Simulation summary

Calculations on CdCl2-type NiI2 (R-3m) with DFT-HSE06 (remark: in its own antiferromagnetic order) yield a net magnetic moment μ of 0.00 Bohr magnetons per atom. Calculations on γ′-tetrairon nitride with HSEsol yield a net magnetic moment μ of 2.27 Bohr magnetons per atom. Measurements on it find a saturation moment per atom of 1.76 μB (γ', low temperature). Calculations on monoclinic MoCeO4Cl (Pc, No. 7) (structure optimized with r2SCAN+U) with HISS yield a calculated bandgap of 3.88 eV. Calculations on NaTl-type InLi with DFT-PBE yield a mean atomic volume of 20.5 Å³/atom. In the lab, it shows a volume of 19.53 Å³/atom (diffraction).